| Crystal | Space group | System | Method | Remark | Result | experiment |
|---|---|---|---|---|---|---|
| K2TeBr4I2 | I4/m | - | PET-MAD-S 1.6 (machine-learned potential) | - | single-crystal elastic constant C44 6.32 GPa; isotropic Poisson ratio (VRH) 0.305; longitudinal sound velocity vl (polycrystalline) 2.209 km s⁻¹; S-wave velocity of the polycrystalline material 1.170 km s⁻¹; ΘD (elastic) 116.8 K | - |
| ScY2Ga2N5 | R3m | - | r²SCAN+D3(BJ) | - | CBM effective mass 0.23 m_e | - |
| La2GeMoO8 | I-4 | +0.8% biaxial strain in the (001) plane | r²SCAN | - | theoretical Eg^dir 2.975 eV | - |
| PbSiGe6 | I-4 | - | GGA-PBEsol | - | DOS near EF (about ±0.2 eV) 0.033 states/eV per atom | - |
| YSeI | Pmmn | -2% biaxial strain in the (001) plane | r²SCAN+D3(BJ) | - | volume per atom 35.0 Å^3/atom | - |
| BaPt2As2 | I4/mmm | - | r²SCAN | - | formation energy -0.84 eV/atom | - |
| HoCo3B2 | P6/mmm | +3% uniaxial strain along [11-20] | OFR2 | doubtful | DOS near EF (about ±0.2 eV) 0.576 states/eV per atom; spin polarization near EF -25.70 % | - |
| Zr3Ag2AuAl3 | P-62m | - | PET-MAD-S 1.6 (machine-learned potential) | - | Voigt–Reuss–Hill shear modulus 42.41 GPa; Hill-averaged Young's modulus 113.0 GPa; single-crystal elastic constant C11 200.2 GPa; single-crystal elastic constant C12 71.15 GPa; single-crystal elastic constant C13 106.8 GPa; single-crystal elastic constant C33 104.9 GPa | - |
| Sr3HgF8 | Pm-3m | - | r²SCAN | - | formation energy -3.59 eV/atom | - |
| delafossite CuAlO2 | R-3m | +2% biaxial strain in the (10-10) plane | r²SCAN | without LO-TO splitting | top zone-centre optical mode 731 1/cm | unstrained CuAlO2 (delafossite 3R, R-3m): highest zone-centre phonon = 773 cm⁻¹ (powder, 300 K, Raman spectroscopy) |
| SrPbCd2O2S2 | P3m1 | - | mBEEF | - | CBM effective mass 0.34 m_e | - |
| SnSi5C6 | P31m | - | GGA-PBEsol | - | S-wave velocity of the polycrystalline material 6.261 km s⁻¹; ΘD (elastic) 920.9 K | - |
| InAsO4 | Cmmm | - | PET-OMAD-S (machine-learned potential) | - | lowest q = 0 optical phonon frequency ν_opt (minus sign if imaginary) 18.27 1/cm | - |
| ordered W0.25Mo0.75Se2 | P-6m2 | -1.5% uniaxial strain along [11-20] | HSE06+D3(BJ) | - | theoretical band gap 1.12 eV | - |
| Ta3In | P4/mmm | -2.4% biaxial strain in the (100) plane | rev-vdW-DF2 | - | volume per atom 18.4 Å^3/atom | - |
| AsP5 | Cm | - | rev-vdW-DF2 | doubtful: the gap is so narrow that the bands may be inverted | CBM effective mass 0.34 m_e | - |